{"compound": "Mg5 O6 Zn1", "space_group": "C2/m, no. 12", "system": "(001) in-plane biaxial strain of -2%", "method": "DFT (PBE)", "calculated minimum direct band gap [eV]": 3.849}
{"compound": "N1 Zr1", "space_group": "Fm-3m, no. 225", "system": "at the lattice parameters of InN", "experiment": "unstrained N1 Zr1 (Fm-3m): Young's modulus 392 GPa (polycrystal, sound velocity); unstrained N1 Zr1 (rock salt, Fm-3m): shear modulus 153 GPa (average shear modulus), C11 471 GPa, C12 88 GPa", "method": "DFT (PBEsol)", "electronic density of states near the Fermi level (within about 0.2 eV) [states/eV per atom]": 0.351, "avg. Fermi velocity vF [10⁵ m/s]": 9.813, "Hill-averaged shear modulus GH [GPa]": 137.6, "Hill-averaged Young's modulus [GPa]": 337.2, "C11 [GPa]": 437.4, "C12 [GPa]": 88.26}
{"compound": "Cd2 N4 W1 Zn1", "space_group": "Pc, no. 7", "system": "(001) in-plane biaxial strain of +0.75%", "method": "DFT (r2SCAN)", "volume [Å^3/atom]": 14.4}
{"compound": "Mo1 Se6 Sn1 Zr1", "space_group": "P3m1, no. 156", "method": "DFT (PBE)", "electronic density of states near the Fermi level (within about 0.2 eV) [states/eV per atom]": 0.263}
{"compound": "S1 Te3 W2", "system": "2D sheet", "method": "SevenNet-0 (machine-learned potential)", "E_f [eV per atom]": -0.35}
{"compound": "Ca2 O6 Sn1 Zr1", "space_group": "P4/mmm, no. 123", "method": "DFT-LDA", "lowest ω_opt(Γ) (< 0 if imaginary) [cm-1]": -234.3, "average electronic part of the relative permittivity": 4.330}
{"compound": "Al5 As6 B1", "space_group": "Pmm2, no. 25", "method": "GFN1-xTB (tight binding)", "Debye characteristic temperature from elastic data [K]": 342.2}
{"compound": "cubic double perovskite Ba2YNbO6", "experiment": "static permittivity 33 (at 1 MHz)", "method": "DFT (PBE)", "remark": "doubtful", "εs": 80.0}